Simulation summary

[r2SCAN+rVV10] Cu2CdGeS4 (Pc): volume = 20 Å³/atom [experiment: Cu2CdGeS4 (Pmn21): volume = 19.85 Å³/atom (diffraction)]
[DFT-PBE] RaPdHg (P63/mmc): volume = 31 Å³/atom
[DFT-r2SCAN] PaFeC2 (Amm2): volume = 12 Å³/atom
[DFT-r2SCAN] tetragonal TlBa₂CuO₄ (P4/mmm): volume = 19 Å³/atom
[r2SCAN+rVV10] ScAgCdP2 (P3m1): volume = 19 Å³/atom
[r2SCAN+rVV10] triclinic CsLiBe₂Cl₆ (P1): volume = 23 Å³/atom
[r2SCAN+rVV10] MgNbC2O5 (C2/m): volume = 13 Å³/atom
[DFT-r2SCAN] orthorhombic Be(OH)F (Pna2₁): volume = 8 Å³/atom
[r2SCAN+rVV10] monoclinic Ba₄Cd₂SbAs₃ (Cm): volume = 34 Å³/atom
[DFT-r2SCAN] rhombohedral Cs₃Li₃Sb₂ (R3̄m): volume = 40 Å³/atom
[HSE06+D3] orthorhombic BiBr₂F (Pmmn): volume = 26 Å³/atom
[DFT-r2SCAN] CaCdN (P4/nmm): volume = 18 Å³/atom
[r2SCAN+rVV10] rhombohedral Li₄Br₃Cl (R3̄m): volume = 19 Å³/atom
[DFT-r2SCAN] Nb2O5 (P41212): volume = 14 Å³/atom [experiment: Nb2O5 (C2/c): volume = 11.91 Å³/atom (diffraction)]
[DFT-r2SCAN] chalcopyrite CuGaS₂: volume = 19 Å³/atom [experiment: volume = 18.72 Å³/atom (diffraction)]
[DFT-r2SCAN] orthorhombic TlReO₄ (Pnma): volume = 18 Å³/atom [experiment: TlReO4 (P21/c): volume = 18.22 Å³/atom (diffraction)]
[r2SCAN+rVV10] orthorhombic Ca₂MgP₂ (Cmc2₁): volume = 23 Å³/atom
[r2SCAN+rVV10] orthorhombic Rb₂MgSiSe₄ (Fddd): volume = 31 Å³/atom
[DFT-r2SCAN] Na3Be2(N3)N2 (Aea2): volume = 12 Å³/atom
[DFT-r2SCAN] trigonal TlGa(SO₄)₂ (P321): volume = 15 Å³/atom
[DFT-r2SCAN] CaSc2Te2Br4 (C2/m): volume = 33 Å³/atom
[DFT-r2SCAN] KCdSb (P4/nmm): volume = 32 Å³/atom
[DFT-PBE] rhombohedral Zr₂B₂C (R3̄m): volume = 11 Å³/atom
[r2SCAN+rVV10] LiLaI2 (P63/mmc): volume = 30 Å³/atom